DFT results

compound  space group  system  experiment  method  remark  result
monoclinic Sc$_3$Ga$_2$AlN$_6$  Cm  neutral missing Ga atom (VGa) (site 2 of 2), 36-atom supercell  -  GGA-PBE  -  largest local magnetic moment (spin contribution) 0.558 μB
trigonal FeAl$_2$F$_9$  P$\bar{3}$m1  -  -  rev-vdW-DF2+U  -  largest local magnetic moment (spin contribution) 4.458 μB
tetragonal ordered AlSb$_{0.5}$As$_{0.5}$  P$\bar{4}$m2  neutral missing As atom (VAs), 32-atom supercell  -  LAK  -  largest local magnetic moment (spin contribution) 0.053 μB
rhombohedral VCrF$_6$  R$\bar{3}$  -  -  DFT-LDA  -  largest local magnetic moment (spin contribution) 2.424 μB; Hill-averaged shear modulus G$_H$ 44.34 GPa; Young's modulus E in the Hill approximation 108.8 GPa; Γ-point frequency of the computational cell's topmost phonon branch 544.3 1/cm; VRH Poisson's ratio 0.227; polycrystalline longitudinal sound velocity 5.461 km s⁻¹
orthorhombic Li$_3$CrO$_4$  Pmn2$_1$  -  -  GGA-PBEsol  -  largest local magnetic moment (spin contribution) 0.902 μB
rhombohedral ordered Ga$_{1.5}$Al$_{0.5}$O$_3$  R3  substitutional Pb impurity at the Al site (PbAl), 1 of 4 replaced  -  PW91  -  largest local magnetic moment (spin contribution) 0.223 μB
rhombohedral NaLiMgMn$_3$O$_8$  R3m  -  -  r²SCAN  -  largest local magnetic moment (spin contribution) 2.580 μB
trigonal Rb$_2$ZnNiCl$_6$  P$\bar{3}$  -  -  GGA-PBEsol  -  largest local magnetic moment (spin contribution) 1.416 μB
orthorhombic HfVO$_4$  Cmmm  -  -  AM05  -  largest local magnetic moment (spin contribution) 1.012 μB
trigonal WSSe  P3m1  substitutional Cl impurity at the S site (ClS) (site 2 of 4), 1 of 12 replaced  -  r²SCAN+D3(BJ)  -  largest local magnetic moment (spin contribution) 0.208 μB
β-TaNO  P21/c  Mo substituting for Ta, 1 in 8  -  GGA-PBE  doubtful  largest local magnetic moment (spin contribution) 0.449 μB
trigonal La$_3$TiAl$_2$O$_9$  P$\bar{3}$m1  -  -  GGA-PBEsol  -  largest local magnetic moment (spin contribution) 0.724 μB
Ni2CdO4  I41/a  -  -  HSE  -  largest local magnetic moment (spin contribution) 0.883 μB
orthorhombic ordered Sn$_{0.25}$Si$_{0.75}$O$_2$  Cmmm  substitutional N impurity at the O site (NO) (next to 2 Si and 1 Sn), 6.25% N doping  -  DFT-LDA  doubtful  largest local magnetic moment (spin contribution) 0.469 μB
rhombohedral MnHgTe$_2$(11$\bar{2}$0)  R3m  6.8 Å thick film  -  GGA-PBEsol  not the ground state  largest local magnetic moment (spin contribution) 4.130 μB
MnPtSe$_4$  -  nanosheet  -  GGA-PBE  -  largest local magnetic moment (spin contribution) 3.071 μB
LiMnO2  P2/c  -  LiMnO2 (Pmmn): ordered moment = 3.69 μB (for Mn, at 11 K, by neutron diffraction, on a powder)  GGA-PBEsol  -  largest local magnetic moment (spin contribution) 3.378 μB
rhombohedral Y$_3$InN$_4$  R$\bar{3}$m  neutral missing In atom (VIn), biaxial ε$_∥$ = +1.2% in (0001) ({111} in cubic indices), 32 atoms/cell  -  GGA-PBE  -  largest local magnetic moment (spin contribution) 0.123 μB
rhombohedral GeCrTe$_3$  R$\bar{3}$  nanosheet, number of layers: 2  -  DFT-LDA  -  largest local magnetic moment (spin contribution) 2.839 μB; directional harmonic mean hole mass ⟨1/m$_h$*⟩⁻¹ 0.212 m₀
MnPtS4  P2/m  sheet, 2 layers  -  rev-vdW-DF2  -  largest local magnetic moment (spin contribution) 2.891 μB
orthorhombic ordered MnGa$_{0.5}$Al$_{0.5}$(110)  Pmmm  13.0 Å thick film  -  r²SCAN  -  largest local magnetic moment (spin contribution) 3.575 μB
calcite-type CoCO$_3$  -  -  -  LDA+U  not the ground state  largest local magnetic moment (spin contribution) 2.656 μB
α-MoCl$_3$  C2/m  nanosheet, number of layers: 2  -  rev-vdW-DF2  -  largest local magnetic moment (spin contribution) 0.796 μB
Cr2Cl3Br3  R3  sheet, 2 layers  -  rev-vdW-DF2  -  largest local magnetic moment (spin contribution) 2.877 μB
tetragonal Mg$_3$MnTe$_4$  P$\bar{4}$m2  -  -  DFT-LDA  -  largest local magnetic moment (spin contribution) 3.824 μB
orthorhombic Th$_2$CoN$_3$(100)  Immm  7.0 Å thick film  -  GGA-PBEsol  doubtful  largest local magnetic moment (spin contribution) 0.688 μB
hexagonal CsVBr$_3$(11$\bar{2}$0)  P6$_3$/mmc  11.2 Å thick film  -  GGA-PBEsol  not the ground state  largest local magnetic moment (spin contribution) 2.415 μB
CrNbO4  I41md  (110) surface, 4.7 Å film  -  GGA-PBE  -  largest local magnetic moment (spin contribution) 2.275 μB
triclinic CuV$_2$O$_6$(100)  P$\bar{1}$  6.9 Å thick film  -  GGA-PBEsol  -  largest local magnetic moment (spin contribution) 0.542 μB
spinel GeNi$_2$O$_4$  -  -  ordered moment = 2.2 μB (cubic, for Ni, 4.2 K)  GGA-PBE  -  largest local magnetic moment (spin contribution) 1.564 μB
BP  -  substitutional O impurity at the P site (OP) in a sheet, 1 of 16 replaced  -  HSEsol  -  largest local magnetic moment (spin contribution) 0.088 μB
monoclinic NiPS$_3$  C2/m  -  ordered moment = 1.05 μB (monoclinic layered honeycomb, for Ni, quoted from earlier experiment)  rev-vdW-DF2  -  largest local magnetic moment (spin contribution) 1.036 μB